Computed values

We ran PBEsol on Zn2HgCdS4 (P3m1) (remark: without LO-TO splitting) and found that its highest Γ-point phonon frequency is 334 cm⁻¹.
We ran PBEsol+D3(BJ)-ATM on Cd4SSe2Te (P-4m2) (remark: without LO-TO splitting) and found that its highest Γ-point phonon frequency is 263 cm⁻¹.
When LiIBr2 (P63/mmc) is calculated with PBEsol (remark: without LO-TO splitting), the highest Γ-point phonon frequency is 257 cm⁻¹.
We ran PBEsol on trigonal BaSi2 (+1.5% biaxial strain in the (10-10) plane) (remark: without LO-TO splitting) and found that its highest Γ-point phonon frequency is 411 cm⁻¹. When BaSi2 (orthorhombic, Pnma) is measured, the highest zone-centre phonon is 486 cm⁻¹ (film, Raman microscopy).